Within HSE06@PBE, WMoO$_6$ in P2$_1$/m is found to have a calculated lowest direct bandgap of 3.532 eV.

Within PBEsol, Y$_2$InGaO$_6$ in P$\bar{6}$m2 (+2% biaxial strain parallel to (0001)) is found to have a calculated lowest direct bandgap of 2.657 eV.

Within PW91, a freestanding sheet of GeSb$_2$SeTe$_3$ (strained -2.4% along both in-plane axes) is found to have a calculated lowest direct bandgap of 0.701 eV.

WMoSe$_2$Te$_2$ in P3m1 was studied in GW (G0W0@PBE), where its calculated lowest direct bandgap equals 1.530 eV.

Within r2SCAN+rVV10, a freestanding sheet of ZrS$_2$ (+4% uniaxial strain along the shortest lattice vector, other dimensions fixed) is found to have a calculated lowest direct bandgap of 1.828 eV.

SnHfSiO$_6$ in P2 (keeping the SnGeSiO$_6$ lattice) was studied in HSE06@PBE, where its calculated lowest direct bandgap equals 5.085 eV.

HfZrS4 in P-3m1 (+1.6% biaxial strain in the (0001) plane) was studied in LDA, where its calculated lowest direct bandgap equals 1.200 eV.

Within RPBE, PbCd$_2$S$_3$ in Cc is found to have a calculated lowest direct bandgap of 2.117 eV.

AgLaI$_4$ in Pmc2$_1$ was studied in LDA, where its calculated lowest direct bandgap equals 1.971 eV.

GeSi$_3$O$_8$ in Immm (-1.5% biaxial strain parallel to (001)) was studied in HSE06@PBE, where its calculated lowest direct bandgap equals 6.187 eV.

Pb$_2$SSe in R$\bar{3}$m (+1.5% biaxial strain parallel to (0001)) was studied in GW (G0W0@PBEsol), where its calculated lowest direct bandgap equals 0.852 eV. In the lab, unstrained PbS0.5Se0.5 (alloy, Fm-3m) shows a band gap of 0.33 eV (300 K).

Within PBE0, Zn$_2$TeS in P$\bar{4}$m2 is found to have a calculated lowest direct bandgap of 2.502 eV.

Within PBEsol, Ge3N4 in I-43d is found to have a calculated lowest direct bandgap of 1.784 eV.

LiLaHfTiO$_6$ in F$\bar{4}$3m was studied in rSCAN, where its calculated lowest direct bandgap equals 2.895 eV.

AgNbO3 in R3c was studied in PBE, where its calculated lowest direct bandgap equals 2.270 eV. Experiment gives AgNbO3 (Pbcm) an optical gap of 2.8 eV (roughly, at an unstated temperature, by optical absorption, on a polycrystal).

Cs3Cl2Br in P-3m1 was studied in PBE0@PBE, where its calculated lowest direct bandgap equals 6.699 eV.